Simulation summary

## HfZr2N (C2221, #20)
r²SCAN results
shear modulus G: 73 GPa
Young's modulus: 187 GPa

## tetragonal germanium(IV) sulfide (I-42d, #122)
HSE06 results
computed electronic band gap: 3.57 eV
measured: GeS2 (amorphous): optical gap = 3.15 eV

## wurtzite indium(III) phosphide (P63mc, #186)
HSE06+D3 results
V/N: 24.8 Å3/atom
measured: InP (F-43m): volume = 25.27 Å³/atom (diffraction)

## ScAlCO (P63mc, #186)
r2SCAN+rVV10 results
ρ_calc: 3.60 g/cc
energy relative to competing phases: -37 meV per atom
cohesive energy: 6.59 eV atom⁻¹